Simulation summary

formula; space group; case; method; remark; result; lab value
PdNi; R-3m; -; PBE; -; "density of states within about 0.2 eV of the Fermi level 1.625 states/eV per atom; mean Fermi velocity 2.797 10⁵ m/s; spin polarisation near the Fermi level -77.76 %; largest spin moment on one atom 0.803 μB"; -
InBP₂; R3m; aluminum incorporated on the indium sublattice, 1 in 7; PBEsol; -; density of states within about 0.4 eV of the Fermi level 0.101 states/eV per atom; -
ScGaMgO₄; R3m; (112̄0) slab, 5.0 Å film; PBE; -; surface energy 1.2 J/m²; -
Si4GeC; Pm; Ga substituting for Si (site 7 of 8), 1 in 24; PBE; doubtful; density of states within about 0.4 eV of the Fermi level 0.175 states/eV per atom; -
Cd₄As₂S; P3m1; (112̄0) slab, 8.9 Å film; PBE; -; electron affinity 4.1 eV; -
ordered Si₀.₅Sn₀.₅; Imm2; (100) slab, 4.2 Å film, hydrogen-capped; PBEsol; -; surface energy relative to the bulk and H2 molecules 0.260 J/m²; -
SrC₂N₂S₂; C2/c; -; PBEsol; -; highest zone-centre vibration of the computed cell 2075 cm⁻¹; -
La₂MnCoSi₂; P4̄m2; -; PET-OMat-S (machine-learned potential); -; volume 21 Å³ per atom; -
full-Heusler MnRh₂Sn; -; (110) slab, 6.6 Å film; PBEsol; -; surface energy 1.6 J/m²; -
PtPdGeSi; Pmc2₁; -; PBE; -; density of states within about 0.4 eV of the Fermi level 0.280 states/eV per atom; -
ordered Mg₀.₂₅Zn₀.₇₅O; Pm; -; MACE-MPA-0+D3(BJ) (machine-learned potential); -; volume 12 Å³ per atom; -
B₂CSe; R3m; phosphorus incorporated on the selenium sublattice, 1 in 7; AM05; doubtful: the moment doesn't fit the electron count, so bands are partly filled on this k-mesh; computed gap between filled and empty levels 0.000 eV; -
TiC; P6₃/mmc; -; PBEsol; -; volume 12 Å³ per atom; TiC (Fm-3m): volume = 10.13 Å³/atom (diffraction)
CoPd; Fd3̄m; (001) slab, 3.8 Å film; MEAM (force field); -; surface energy 1.9 J/m²; -
WTaC2; P-6; -; PBE; -; density of states within about 0.4 eV of the Fermi level 0.346 states/eV per atom; -
6H-SiC; P63mc; As substituting for C (site 2 of 3), 16.7% As; r2SCAN; -; computed gap between filled and empty levels 0.000 eV; -
Ti₅NbN₆; P3̄m1; zirconium incorporated on the niobium sublattice, 1 in 4; PBEsol; -; substitution energy -1.2 eV; -
ordered Sn₀.₁₂₅Ge₀.₇₅Si₀.₁₂₅; P3m1; neutral native germanium interstitial, 32-atom cell, from the pure elements; BLYP; doubtful: it includes the strain energy of another functional's geometry; defect formation energy 3.4 eV; -
Sr₃HfTa₂O₉; Cmmm; -; r2SCAN; -; volume 13 Å³ per atom; -
SnGeCSi₉; Cm; -; PBEsol; -; "lattice constant a 16.63 Å; lattice constant b 3.763 Å; lattice constant c 7.628 Å; β of the conventional cell 103.5 °"; -
spinel Ge₃N₄; -; -; SevenNet-0 (machine-learned potential); -; volume 10 Å³ per atom; -
Pb₃S₂Se; I4/mmm; (110) slab, 12.2 Å film; PBE; doubtful; surface energy 0.1 J/m²; -
rutile TiO₂; -; (001) slab, 7.4 Å film; revTPSS; -; electron affinity 3.9 eV; TiO2 (rutile, P42/mnm): electron affinity = 3.9 eV (approximate)
Ga₅InAs₆; P3m1; neutral antisite indium on the gallium sublattice (site 3 of 5), 36-atom cell; HSE06+D3(BJ); -; "computed widest gap near the Fermi level 0.925 eV; computed gap between filled and empty levels 0.925 eV"; -
TiPdGe; P6̄2m; (101̄0) slab, 13.2 Å film; PBEsol; -; work function 4.4 eV; -
Cu3Sn; P63/mmc; (0001) surface, 8.5 Å film; PBE+D3(BJ); doubtful: it includes the strain energy of another functional's geometry; surface energy 1.5 J/m²; -
TiTaAl₆; Cmmm; cadmium incorporated on the aluminum sublattice (site 3 of 3), under +1.5% of biaxial strain in the (001) plane ({110} on the underlying tetragonal axes), 1 in 24; LDA; -; density of states within about 0.4 eV of the Fermi level 0.345 states/eV per atom; -
A15 Ti3Ir; Pm-3n; Fe substituting for Ir, 1 in 8; PBE; -; substitution energy 2.2 eV; -
ordered InSe₀.₅S₀.₅; P6₃mc; -; PBE+D3(BJ); -; computed band gap 0.6 eV; -
α-Zr; P63/mmc; (0001) surface, 10.3 Å film; revPBE; -; work function 4.0 eV; Zr (P63/mmc): work function = 4.12 eV (thermionic emission)
MgCuSb; I4̄m2; neutral antimony-site vacancy, under -1.5% of biaxial strain in the (001) plane, 24-atom cell, from the pure elements; MACE-MPA-0 (machine-learned potential); -; defect formation energy 2.3 eV; -
GaAlSbBi; P3m1; under +0.75% of biaxial strain in the (0001) plane (on the ordered crystal's own axes); PBE; -; "lattice constant a 4.494 Å; lattice constant c 7.337 Å"; -